compound  symmetry  method  bulk modulus [GPa]  expt.
gray As  R-3m  optB88-vdW  40  bulk modulus = 59 GPa
rhombohedral elemental bismuth  -  rVV10  33  bulk modulus = 31.5 GPa (I)
corundum-type chromic oxide  -  HSE06+D3  249  bulk modulus = 231 GPa (eskolaite, corundum type, 300 K)
CaZn$_{2}$  Imma  PET-OMat, Reuss's bound at 300 K, on a structure that the potential relaxed and DFT didn't  36  -
crednerite (CuMnO$_{2}$)  -  r2SCAN+U, Reuss's bound, as under hydrostatic pressure  112  bulk modulus = 116 GPa (monoclinic distorted delafossite, powder, synchrotron XRD in diamond anvil cell)
szomolnokite (FeSO$_{4}$·H$_{2}$O)  -  r2SCAN+D4  55  bulk modulus = 45 GPa (high-pressure diffraction)
cubic Laves phase yttrium dialuminide  -  r2SCAN0  89  bulk modulus = 80 GPa
cubanite (CuFe2S3)  Pnma  r2SCAN+D4  72  bulk modulus = 55.3 GPa (cubanite, single crystal, isothermal, pressure derivative assumed 4, static compression)
rhenium tetraboride (ReB$_{4}$)  P6$_{3}$/mmc  PBEsol, Reuss's bound at 300 K, on the crystal relaxed again in that  302  -
beta-gallium monosulfide  -  LDA  36  bulk modulus = 37 GPa
K2Mg(CO3)2  R-3m  vdW-DF2  61  bulk modulus = 57 GPa (single crystal, synchrotron single-crystal XRD in a diamond-anvil cell)
sillenite Bi$_{12}$GeO$_{20}$  -  vdW-DF-cx  64  bulk modulus = 63.3 GPa
BaV$_{2}$O$_{6}$·H$_{2}$O  P2$_{1}$2$_{1}$2$_{1}$  r2SCAN+rVV10, Reuss's bound, as under hydrostatic pressure  34  -
ammonium chloride phase III  -  MS2  26  NH4Cl (solid, Pm-3m): bulk modulus = 17.8 GPa (298 K, adiabatic)
CaB6  Pm-3m  B3LYP  152  bulk modulus = 170 GPa (powder, synchrotron XRD in a diamond anvil cell at room temperature)
scheelite-type gadolinium lithium fluoride  -  r2SCAN+D4  85  bulk modulus = 76 GPa (Birch-Murnaghan fit)